| Compound | Symmetry | System | Functional | Result | experiment |
|---|---|---|---|---|---|
| Mn₂CoAuSb₂ | R3m | - | PBEsol | near-Fermi-level density of states (DOS, window half-width ≈ 0.2 eV) 0.329 states/eV per atom; spin polarization near E_F 75.03 %; maximum spin magnetic moment on a single atom 3.795 μB | - |
| ordered Si₀.₅Ge₀.₅ | Imm2 | +1% biaxial strain in the (001) plane | Tersoff (force field) | wavenumber of the lowest-lying optical phonon at the Brillouin zone centre (negative if imaginary) 115.0 cm-1 | - |
| MgCl₂ | Pnnm | - | LDA | cell volume per atom 20.3 Å3/atom | MgCl2 (P-3m1): volume = 22.68 Å³/atom (diffraction) |
| ordered Sn₀.₂₅Si₀.₇₅ | P-4m2 | - | SevenNet-l3i5 (machine-learned potential) | cell volume per atom 24.0 Å3/atom | - |